Simulation summary

IrFe4Ru4 (I4/mmm, tetragonal) | DFT-PBEsol | ΔH_f: 0.08 eV atom⁻¹
ScIn2AlN4 (R3m, rhombohedral), Si atom occupying an Al lattice site, 1 out of 4 | DFT-r2SCAN | cell length a: 3.157 Å | c-axis lattice parameter: 31.18 Å | avg. dopant–NN distance (6 neighbors): 2.051 Å | ΔV_atom/V_atom: -0.064 %
CsNaSe (P4/nmm), Cd substituting for Na, 1 in 8 | r2SCAN+D3(BJ)-ATM | ΔE_sub: 2.19 eV
YScSb2 (Pmmn, orthorhombic) | DFT-PBEsol (remark: without LO-TO splitting) | ω_max(Γ): 219 cm⁻¹
CsNdS2 (R-3m) | DFT-PBEsol | atomic volume: 29.7 Å3/atom
AgGaSe2O8 (C2/m, monoclinic) | DFT-r2SCAN | cell length a: 8.141 Å | b lattice parameter: 5.402 Å | c-axis lattice parameter: 7.268 Å
TlCdFBr2 (P2_1/m, monoclinic) | DFT (LDA) | average electron effective mass: 0.49 mₑ
Ti2Rh9Zn (P4/mmm), neutral Ti-on-Zn antisite, 48-atom cell, from the pure elements | DFT-r2SCAN | formation energy E_f: -2.18 eV
Ti3Mo3Al2 (R32, rhombohedral), (10-10) surface plane, 6.1 Å thick layer | DFT-HSE06 | DOS near E_F (about ±0.2 eV): 0.603 states/eV per atom
Zr5Ru (P4/mmm, tetragonal), neutral Ru monovacancy, 24-atom simulation cell | vdW-DF-cx (remark: doubtful: the average over energy may be far from the value at the Fermi level itself, and can even change the other way) | DOS near E_F (about ±0.4 eV): 1.205 states/eV per atom
palladium tetrafluoride (Cmce, orthorhombic), sheet, 3L | HISS (remark: doubtful) | calculated lowest direct band-gap energy E_dir: 1.800 eV
GeSi11 (R3, rhombohedral), Sn atom occupying a Ge lattice site, 1 out of 4 | DFT-r2SCAN | ΔE_sub: 0.55 eV
chalcopyrite-type zinc tin phosphide, W atom occupying a Sn lattice site, 1 out of 8 | DFT-HSE06 | calculated maximum bandgap in the neighbourhood of the Fermi energy: 0.987 eV | calculated HOMO-LUMO energy gap ΔE_HL: 0.987 eV | total magnetization of the cell: 2 Bohr magnetons | maximum local spin moment: 1.302 Bohr magnetons; vs experiment: undoped ZnSnP2 (I-42d): band gap = 1.69 eV (295 K, band-to-band photoluminescence)
ZrCo2Al (Fm-3m), (110) surface, 10.6 Å film | DFT (LDA) (remark: doubtful) | DOS near E_F (about ±0.2 eV): 0.676 states/eV per atom
Sc2CuS (Cmcm, orthorhombic), (001) surface plane, 11.2 Å thick layer | DFT-r2SCAN | DOS near E_F (about ±0.2 eV): 0.564 states/eV per atom
AuAgIn (P3m1), neutral Au vacancy (site 4 of 4), 48-atom cell, from the pure elements | DFT-PBEsol | formation energy E_f: 0.42 eV
Hf2ZrNbS8 (P3m1), Cl substituting for S (site 1 of 8), 1 in 32 | r2SCAN+D3(BJ)-ATM | DOS near E_F (about ±0.4 eV): 0.295 states/eV per atom
Mg3Ga (Pm-3m, cubic), (111) surface plane, 10.0 Å thick layer | PET-MAD-S 1.6 (machine-learned potential) | specific surface energy: 0.64 J/m²
CuBiMo2O8 (P1), neutral Bi-on-Mo antisite (5-fold site), 36-atom cell | DFT-r2SCAN (remark: doubtful) | total magnetization of the cell: 1 Bohr magnetons
TiCrC2 (P6_3/mmc, hexagonal), N atom occupying a C lattice site, 1 out of 16 | DFT (LDA) | DOS near E_F (about ±0.4 eV): 0.281 states/eV per atom
Ti3Ta2NbRu6 (I4mm, tetragonal), neutral Ti monovacancy (site 3 of 3), 24-atom simulation cell | DFT-PBEsol | DOS near E_F (about ±0.4 eV): 0.608 states/eV per atom
LaPd4P2 (P4_2/mnm, tetragonal), neutral Pd self-interstitial, 28-atom supercell, elemental reference states | DFT-r2SCAN | formation energy E_f: 2.21 eV
CaMg5Cu2 (Immm, orthorhombic), (100) surface plane, 10.2 Å thick layer | r2SCAN+rVV10 | calculated band gap: 0.00 eV
Hf6HgPb2 (P-62m) | r2SCAN+rVV10 | ΔH_f: -0.11 eV atom⁻¹
CaBiSbO6 (P312, trigonal) | GW (G0W0 from r2SCAN) | calculated band gap: 3.82 eV
Y4Ag2ZnAl (R-3m, rhombohedral), (10-10) surface plane, 4.4 Å thick layer | BEEF-vdW | work function Φ: 3.36 eV
InCdTiCl6 (P312, trigonal) | DFT-r2SCAN | maximum local spin moment: 0.880 Bohr magnetons
La3Ag2Al4 (C2/m), (110) surface, 8.5 Å film | DFT-r2SCAN | work function Φ: 3.25 eV
ZnGePAs (Cc, monoclinic), (010) surface plane, 11.8 Å thick layer | DFT-HSE06 | ionization potential (IP): 5.59 eV
Hg2SiTe4 (I-42m, tetragonal), (101) surface plane, 5.6 Å thick layer | HISS (remark: doubtful: it includes the strain energy of another functional's geometry) | specific surface energy: 0.11 J/m²
Ba2HoTaO6 (I4/m) | OFR2 | maximum local spin moment: 3.837 Bohr magnetons
Al3GaNPAs2 (Cm, monoclinic) | GFN1-xTB (tight binding) | modulus of rigidity (Hill average): 34.55 GPa | VRH-averaged elastic modulus E: 89.22 GPa | mixing energy relative to Ga4NPAs2 and Al4NPAs2 in the I-42m structure: -35.40 meV atom⁻¹ | Poisson's ratio (Hill): 0.291 | empirical-model Hv: 5.217 GPa | longitudinal wave speed c_L in a polycrystal: 5.574 km/s